Simulation summary

Compound	Symmetry	Case	measured	Functional	Remark	Result
mercury(II) bromide iodide	P21, no. 4	-	HgIBr (alloy, Cmc21): band gap 2.7 eV (approximate absorption edge from UV-vis diffuse reflectance)	DFT-HSE06	-	calculated least direct gap 2.90 eV
Li4Ni2Pt3Ge	R-3m, no. 166	-	-	DFT-r2SCAN	-	density 11.11 g/cm³; cohesive energy 4.10 eV/atom; states at Fermi level 0.24 per eV per atom
Bi2InTe3Cl3	R3, no. 146	-	-	r²SCAN+rVV10	-	net magnetic moment 0.0 μB per atom
Sr2CoFeO6	I4/mmm, no. 139	-	-	r²SCAN+U	-	density 5.62 g/cm³; energy above competing phases 32 meV/atom; states at Fermi level 0.11 per eV per atom
CsYS2	P63/mmc, no. 194	-	-	r²SCAN+rVV10	-	net magnetic moment 0.0 μB per atom
LaIn2	Imma, no. 74	-	-	DFT-r2SCAN	-	shear modulus 33 GPa; Young's modulus 82 GPa
CaFe2O4	Cmcm	-	-	DFT-r2SCAN	-	volume 11 Å³ per atom
AlHfTaO6	P42nm, no. 102	-	-	DFT-PBE	-	density 7.87 g/cm³; energy above competing phases 53 meV/atom; cohesive energy 7.13 eV/atom
LiFe3N	Pm-3m, no. 221	-	-	DFT-r2SCAN	-	net magnetic moment 1.6 μB per atom
TlInI2	Pmma, no. 51	-	-	r²SCAN+rVV10	-	formation energy -0.6 eV per atom
NaMn2AsS	I41md, no. 109	-	-	DFT-r2SCAN	-	largest atomic moment 3.88 μB; magnetisation 0.00 T; lead of parallel spins over the best other order -514 meV per magnetic atom
elpasolite-type Cs2KAgF6	-	bands: r2scan	-	constrained RPA (on r²SCAN's bands without spin)	-	repulsion U in the frontier d bands by constrained RPA 4.8 eV; Hund's coupling J in the frontier d bands by constrained RPA 0.38 eV; ratio U/W of the frontier d bands by constrained RPA 20.41; ratio of the cost of moving an electron between two ions to its orbitals' spread by hopping 23.11
aluminum arsenate	C2221, no. 20	-	-	DFT-r2SCAN	-	net magnetic moment 0.0 μB per atom
Cs2AgHgF6	I4/mmm, no. 139	-	-	r²SCAN+rVV10	-	volume 18 Å³ per atom
LuAgS2	R-3m, no. 166	-	-	r²SCAN+rVV10	-	volume 20 Å³ per atom
trigonal GST	-	-	-	DFT-PBE	-	net magnetic moment 0.0 μB per atom
C9N3Cl3	C2, no. 5	-	-	r²SCAN+D4	-	volume 19 Å³ per atom
SCBO	I-42m, no. 121	-	-	DFT-r2SCAN	-	largest altermagnetic splitting 0.04 eV; mean altermagnetic splitting 0.005 eV; lead of the best altermagnetic order over the best other 0.1 meV per magnetic atom
TaMoS	P4/nmm	-	-	DFT-PBE	-	density 9.21 g/cm³; energy above competing phases 295 meV/atom; cohesive energy 6.18 eV/atom; states at Fermi level 0.58 per eV per atom
Cs3Mn4F16	P-1, no. 2	-	-	r²SCAN+U	the magnetic order is undecided	net magnetic moment 0.7 μB per atom
NaBeSb	P63/mmc, no. 194	-	volume 23.10 Å³/atom (diffraction)	DFT-r2SCAN	-	volume 23 Å³ per atom
rubidium indium diselenide	I4/mcm, no. 140	gap: HSE06, wavelength: 589, thickness: 500	-	an independent-particle absorption spectrum (r²SCAN+rVV10, shifted to HSE06's gap)	-	calculated height of the onset of absorption above the band gap 0.04 eV; spread of the onset of absorption between polarisations 0.45 eV; absorption coefficient at 589 nm 0.00 per μm; limiting solar efficiency of a film 500 nm thick 7.6 %; refractive index at 589 nm 2.48; birefringence at 589 nm 0.236
copper titanate	P4/nmm, no. 129	-	-	r²SCAN+rVV10	-	largest atomic moment 0.51 μB; magnetisation 0.00 T; lead of parallel spins over the best other order -81 meV per magnetic atom
indium niobate	Pnc2, no. 30	-	InNbO4 (P2/c): volume 11.96 Å³/atom (diffraction)	r²SCAN+U	-	volume 12 Å³ per atom